- RhLuNaSb (space group P-42m): r2SCAN volume 21 Å³/atom
- ordered Al0.125In0.375Ga0.5As0.75Sb0.25 (space group Pm): PBEsol volume 26 Å³/atom
- UAuGa (space group P63/mmc): PBEsol volume 19 Å³/atom
- CrBaO4 (space group I41/a), ε_[100] = -1.5%, uniaxial: r2SCAN volume 16 Å³/atom; vs measured: unstrained CrBaO4 (Pnma): volume 15.38 Å³/atom (diffraction)
- Fe2Zr2Ta3 (space group C2/m), (001) biaxial strain, ε = +1.2%: HSE06 volume 18 Å³/atom
- InPd3 (space group Pm-3m), ε_[111] = +1.6%, uniaxial: r2SCAN volume 16 Å³/atom
- ordered Y2HfAs2.5P0.5 (space group Cm), ε_[010] = +1.2%, uniaxial: MACE-MPA-0 (machine-learned potential) volume 23 Å³/atom
- AmRbO2F2 (space group R-3m), (11-20) biaxial strain, ε = +2.25%: PBEsol volume 17 Å³/atom
- CdPb5Se3Te3 (space group P3m1): MACE-MPA-0 (machine-learned potential) volume 31 Å³/atom
- ordered Hf0.5Zr0.5IrCoIn (space group P-4m2), (001) biaxial strain, ε = -0.8%: LDA volume 15 Å³/atom
- SiSSe (space group P21/c): HSE06+D3 volume 26 Å³/atom
- MgPb3Se4 (space group R-3m), ε_[1-100] = +0.75%, uniaxial: PET-OMAD-S (machine-learned potential) volume 26 Å³/atom
- ordered Sn0.5Si0.5As (space group I-42d): MS1 volume 24 Å³/atom
- ReCu2Zn (space group P4/mmm): PBEsol volume 13 Å³/atom
- PtSnNbS6 (space group P3m1): LDA volume 19 Å³/atom
- WTiNb2C4 (space group P3m1): HSE06 volume 13 Å³/atom
- ordered Ta0.25Nb0.75W0.5Mo1.5 (space group Immm), at a pressure of 12 GPa: SevenNet-0 (machine-learned potential) volume 16 Å³/atom
- In2Ni3Te2 (space group C2/m), (100) biaxial strain, ε = +1.5%: PBEsol volume 19 Å³/atom
- TaZrK2N6 (space group I4/mmm): r2SCAN+SOC volume 15 Å³/atom
- ordered Zn0.25Cd0.75S (space group I-42m): PBEsol volume 23 Å³/atom
- C14H24N2NiO15P4 (space group C2/c), (001) biaxial strain, ε = -1%: rVV10 volume 9 Å³/atom; vs measured: unstrained C14H24N2NiO15P4 (C2/c): volume 9.56 Å³/atom (293 K, diffraction)
- Sc2C (space group P-3m1), (0001) biaxial strain, ε = -2.25%: PBEsol volume 17 Å³/atom
- Rb2FeO4 (space group Cmcm), spins ferromagnetic: PBEsol volume 20 Å³/atom
- PbRb2Br4 (space group C2/m): r2SCAN (remark: doubtful: it relaxed to a cell whose proportions differ from the given one's by over 8%) volume 37 Å³/atom
- Cd4SnSe4Te (space group R3m): rev-vdW-DF2 volume 25 Å³/atom
- TiGa4O8 (space group C2/m): PET-OMat-S (machine-learned potential) volume 12 Å³/atom
- Na2UO4 (space group Cmmm): MACE-MPA-0 (machine-learned potential) volume 16 Å³/atom; vs measured: Na2UO4 (Pccn): volume 14.49 Å³/atom (diffraction)
- Ni4Pd3Mn (space group I4/mmm): PBEsol volume 12 Å³/atom
- C32H30O8S2 (space group P-1), at a pressure of 0.5 GPa: HSE06+D3(BJ) (remark: doubtful: the cell isn't fully relaxed) volume 9 Å³/atom; vs measured: C32H30O8S2 (P-1) at ambient pressure: volume 9.78 Å³/atom (100 K, diffraction)
- Hf7Te (space group Fm-3m): BEEF-vdW volume 22 Å³/atom
- In4NP2Sb (space group P3m1), P3m1 chemical order, 30% hetero-pairs: PBEsol volume 25 Å³/atom
- BiSc (space group Pm-3m): PBEsol volume 25 Å³/atom